1. Cs₂InBiBr₆ in #225: HSE calculated bandgap energy 1.3 eV
2. FeNiSe₂ in #164, (112̄0)-oriented surface, 5.4 Å thick layer: GGA-PBEsol (remark: doubtful) calculated bandgap energy 0.0 eV
3. ZnCdSi₂O₆ in #8: mBJ calculated bandgap energy 3.0 eV
4. InGaAlP₃ in #156, (112̄0)-oriented surface, 6.0 Å thick layer: PBE0@PBE calculated bandgap energy 2.0 eV
5. CuPt-ordered In₀.₅Al₀.₅P in #160, (112̄0)-oriented surface, 8.1 Å thick layer: GGA-PBEsol calculated bandgap energy 1.4 eV [experiment: In0.5Al0.5P (zincblende random alloy, F-43m): smallest direct gap = 2.6 eV (film, low-temperature optical absorption)]
6. Hg₃S₂Se in #8: PBE+D3 calculated bandgap energy 0.0 eV
7. W₂MoC₃ in #8: r²SCAN calculated bandgap energy 0.0 eV
8. LuScS₂ in #123: optB88-vdW calculated bandgap energy 0.0 eV